DFT results

PBEsol predicts that hexagonal SrCu₃Zn₂ (space group No. 191) (keeping the SrRh₃Zn₂ lattice) has a bulk resistivity at room temperature of 8.9 μΩ-cm. PBEsol gives trigonal Ca₂Au₂AsP (space group No. 156) (strained +1.8% in shear between [0001] and [11-20]) (remark: without LO-TO splitting) a maximum zone-center phonon frequency (no LO-TO splitting) of 224 cm⁻¹. PBEsol predicts that Co6Zn3Sn2Pb (space group Immm) has a calculated band gap Eg of 0.00 eV. TASK gives rhombohedral YGaSe₂ (space group No. 166) a conduction-band effective mass of 0.63 m_e. r²SCAN predicts that trigonal CaSnTeO₆ (space group No. 149) has a direction-averaged hole mass mh (harmonic mean) of 3.556 m_e. r²SCAN predicts that trigonal LaZrPO₆ (space group No. 149) has a V/N of 12.8 Å³ per atom. PBEsol gives cubic ZrRhPdAl (space group No. 216) a formation enthalpy of -0.86 eV per atom. BEEF-vdW predicts that Pb4SSe2Te (space group P2/m) (remark: doubtful) has a direction-averaged hole mass mh (harmonic mean) of 0.144 m_e. r²SCAN+D3(BJ) predicts that monoclinic N₂SeS₂O₂ (space group No. 15) (at p = 0.5 GPa) has a V/N of 17.1 Å³ per atom. HSE06+D3(BJ) gives trigonal Zr₃S₂Se₄ (space group No. 164) (biaxially strained by +2% in the (0001) plane) a calculated direct band gap of 1.323 eV, a strain energy of 8.635 meV per atom and a ⟨σ∥⟩ (tension positive) of 2.917 GPa. BEEF-vdW gives cubic BaFeO₃ (space group No. 221) (biaxially strained by -1.5% in the (001) plane) a V/N of 12.4 Å³ per atom. Experimentally, unstrained BaFeO3 (R3m) has a volume of 13.08 Å³/atom (293 K, diffraction). r²SCAN+D3(BJ) predicts that trigonal Mg₂Al₂Te₄Se (space group No. 164) (+0.5% axial strain in the [1-100] direction) has a lowest zone-centre optic mode frequency (negative when imaginary) of 28.54 cm⁻¹. PET-OMAD-S (machine-learned potential) predicts that tetragonal Ga₄P₂AsSb (space group No. 82) (remark: without LO-TO splitting) has a maximum zone-center phonon frequency (no LO-TO splitting) of 355 cm⁻¹. HSE06 gives w-BN (strained +0.75% in shear between [11-20] and [1-100]) a lowest zone-centre optic mode frequency (negative when imaginary) of 487.4 cm⁻¹. SCAN+rVV10 predicts that tetragonal RaAu₂I₆ (space group No. 139) has a formation enthalpy of -0.89 eV per atom. PBEsol predicts that Ca2CuO2Cl (space group R-3m) has a V/N of 17.8 Å³ per atom.